Calculated properties

- nickel magnesium silicide (Ni<sub>12</sub>MgSi<sub>3</sub>) (space group P4/mmm): DFT-PBEsol energy of formation -0.40 eV/atom
- Hf<sub>3</sub>MoS<sub>5</sub>Te<sub>3</sub> (space group P3m1): rev-vdW-DF2 energy of formation -1.13 eV/atom
- Ni4Al (space group I4/m): DFT-r2SCAN energy of formation -0.29 eV/atom
- SrNiSO<sub>6</sub> (space group P312): RPA@r2SCAN energy of formation -1.51 eV/atom
- PbSeS (space group P2/m): DFT-PBEsol energy of formation -0.25 eV/atom
- ordered TaCo<sub>6</sub>Al<sub>0.5</sub>Ga<sub>0.5</sub> (space group I4/mmm): DFT-r2SCAN (remark: doubtful: it includes the strain energy of another functional's geometry) energy of formation -0.09 eV/atom
- Ti-Nb-Co compound Ti<sub>2</sub>NbCo<sub>3</sub> (space group Amm2): BEEF-vdW (remark: doubtful: it includes the strain energy of another functional's geometry) energy of formation 0.09 eV/atom
- Ba-Mg-Ag compound Ba<sub>6</sub>MgAg (space group I4/mmm): DFT-HSE06 energy of formation -0.05 eV/atom
- Ta2InSe2S2 (space group Cm): PET-OMat-S (machine-learned potential) energy of formation -0.86 eV/atom
- calcium antimonide (CaSb<sub>4</sub>) (space group P2<sub>1</sub>/c): DFT-r2SCAN energy of formation -0.39 eV/atom
- Ti-Ta-Mo compound Ti<sub>2</sub>TaMo (space group P4/mmm): RPA@r2SCAN energy of formation 0.07 eV/atom
- ordered LaAgAl<sub>0.5</sub>In<sub>0.5</sub>Ga<sub>2</sub> (space group Pmm2): r2SCAN+rVV10+SOC energy of formation -0.53 eV/atom
- V2AlC (space group R-3m): RPA@r2SCAN energy of formation -0.45 eV/atom; vs experimental value: V2AlC (P63/mmc): formation enthalpy -188.3 kJ/mol (298 K, from measured equilibrium temperature)
- Zr-Fe-Zn compound Zr<sub>3</sub>Fe<sub>8</sub>Zn (space group R3m), magnetic ordering: ferromagnetic: DFT-PBEsol energy of formation -0.26 eV/atom
- iridium ruthenium selenide (Ir<sub>3</sub>RuSe<sub>8</sub>) (space group R-3): MS0 (remark: doubtful: it includes the strain energy of another functional's geometry) energy of formation -0.21 eV/atom
- ordered Sr<sub>0.5</sub>Ca<sub>0.5</sub>WO<sub>4</sub> (space group I-4): DFT (LDA) (remark: doubtful: it includes the strain energy of another functional's geometry) energy of formation -2.93 eV/atom